Within r2SCAN+D3(BJ), a neutral Te vacancy (site 3 of 3) in HfSnTe3S in Pm (24-atom supercell, referenced to the pure elements) is found to have a formation energy of 0.93 eV.
The (110) surface of MgCdTe2 in I-42d (9.1 Å film) was studied in optB88-vdW (remark: doubtful: it includes the strain energy of another functional's geometry), where its surface energy equals 0.40 J/m2.
indium monoselenide in R3m was studied in PET-OMAD-S+D3(BJ) (machine-learned potential), where its volume equals 27.3 Å³/atom.
Within PBE+D3(BJ), a neutral In vacancy (site 1 of 2) in InAl2Sb3 in P1 (24-atom supercell, referenced to the pure elements) (remark: doubtful: it includes the strain energy of another functional's geometry) is found to have a formation energy of 2.33 eV.
A sheet of SnGeSb4Se8 in C2/m (1 layer) was studied in DFT-LDA, where its computed band gap equals 0.35 eV.
Within DFT (PBE), the ottemannite tin sesquisulfide (010) surface in Pnma (film 5.7 angstroms in thickness) (remark: doubtful: it includes the strain energy of another functional's geometry) is found to have a surface energy of 0.49 J/m2.
the GaAlN2 (11-20) surface in P3m1 (film 6.3 angstroms in thickness) was studied in DFT (PBEsol), where its ionization energy equals 5.91 eV.
Within optB88-vdW, the RuNiSi2 (100) surface in P2_1 (film 4.6 angstroms in thickness) (remark: doubtful: it includes the strain energy of another functional's geometry) is found to have a surface energy of 2.51 J/m2.
the rock-salt zirconium monocarbide (001) surface in Fm-3m (film 9.3 angstroms in thickness) was studied in rVV10 (remark: doubtful: it includes the strain energy of another functional's geometry), where its surface energy equals 1.82 J/m2. Experimentally, ZrC (Fm-3m) has a mean surface energy of 0.9 J/m².
Within DFT (PBEsol), a Se-for-Cl substitution in cesium hexachlororhenate in Fm-3m (on 1 of 24 sublattice sites) is found to have a lattice constant a of 10.21 Å, a mean distance from the doped site to its nearest neighbour of 2.304 Å and a change in volume per atom of -0.091 %.
Within DFT (PBE), KNaTa2O6 in R3 is found to have a formation energy of -2.63 eV/atom.
Within DFT (PBE), the Ni2GeSi (010) surface in Pmc2_1 (film 16.9 angstroms in thickness) (remark: doubtful: it includes the strain energy of another functional's geometry) is found to have a surface energy of 1.92 J/m2.
Within PET-OMat-S (machine-learned potential), CaZn4Pd in Cmmm is found to have a formation energy of -0.42 eV/atom.
Within MACE-MPA-0+D3(BJ) (machine-learned potential), a sheet of InGaSe2 in P-3m1 (4 layers) is found to have a cleavage energy of 0.31 J/m2.
Within SevenNet-l3i5+D3(BJ) (machine-learned potential), a neutral Se vacancy in a sheet of GeAsSe (24-atom supercell, referenced to the pure elements) is found to have a formation energy of 0.93 eV.
Ta4BC in I422 was studied in DFT (PBEsol) (remark: doubtful), where its energy of mixing from Ta2B and Ta2C in the I4/mcm structure equals 1.263 meV/atom.
the theta-aluminum oxide (110) surface (film 5.7 angstroms in thickness) was studied in DFT-LDA, where its electron affinity equals 3.72 eV. As measured, Al2O3 (phase not stated) has an electron affinity of 1.92 eV.
HfZrSO3 in Amm2 was studied in DFT (PBE), where its density equals 6.504 g/cm³, its mean distance to the nearest neighbour equals 2.186 Å, its lattice constant a equals 3.352 Å, its lattice constant b equals 6.782 Å, its lattice constant c equals 7.856 Å and its mean distance from O to its 3 nearest neighbours equals 2.123 Å.
Fe substituting for Mo in W3MoS8 in Imm2 (1 in 4) was studied in r2SCAN+rVV10, where its net spin moment of the cell equals 2 μB and its largest spin moment on one atom equals 1.503 μB.
The (11-20) surface of Ti2AlN in P63/mmc (7.5 Å film) was studied in DFT (PBE), where its density of states within about 0.2 eV of the Fermi level equals 0.662 states/eV per atom.
LiCoSc2 in Fm-3m was studied in DFT (PBEsol), where its density of states within about 0.4 eV of the Fermi level equals 0.656 states/eV per atom.
Within DFT (PBE), In substituting for Cd (12-fold site) in KCd13 in Fm-3c (1 in 26) (remark: doubtful: the k-mesh, or the interpolation on it, may be too coarse) is found to have a density of states within about 0.4 eV of the Fermi level of 0.229 states/eV per atom.
Within DFT (PBE), hexagonal sodium antimonide is found to have a volume of 29.7 Å³/atom. Experiment gives it a volume of 29.48 Å³/atom (diffraction).
the TaMoCN (11-20) surface in P-6m2 (film 10.8 angstroms in thickness) was studied in DFT (PBE) (remark: doubtful: it includes the strain energy of another functional's geometry), where its surface energy equals 1.29 J/m2.
Within WC, the VWGe2Si2 (010) surface in Cmmm (film 8.0 angstroms in thickness) is found to have a work function of 4.44 eV.
A neutral P vacancy (site 2 of 3) in a sheet of As4P3Br3 (simulation box of 30 atoms) was studied in HSE06 hybrid DFT, where its computed gap between filled and empty levels equals 0.778 eV, its net spin moment of the cell equals 1 μB and its largest spin moment on one atom equals 0.190 μB.
Within RPBE, ZrSnO4 in I41/a (remark: doubtful: it includes the strain energy of another functional's geometry) is found to have an energy of mixing from SnO2 and ZrO2 in the P42/nmc structure of -15.32 meV/atom.
A 2D sheet of BiSbSeTe2 in P2_1/m (1L) was studied in SCAN, where its electron affinity equals 4.34 eV.
the body-centered tetragonal indium (100) surface (film 8.4 angstroms in thickness) was studied in DFT (PBEsol), where its mean distance to the nearest neighbour equals 3.218 Å and its distance between the film's outermost nuclei equals 6.430 Å.
the CuPt-ordered Ga2PAs (11-20) surface (film 4.0 angstroms in thickness) was studied in PET-MAD-S 1.6 (machine-learned potential), where its surface energy equals 0.61 J/m2.
Within r2SCAN meta-GGA, a neutral Si antisite on the Ir site in ThCr2Si2-type YIr2Si2 (simulation box of 25 atoms) is found to have a density of states within about 0.4 eV of the Fermi level of 0.323 states/eV per atom.
Within r2SCAN meta-GGA, YSc6N7 in R-3m is found to have a formation energy of -2.16 eV/atom.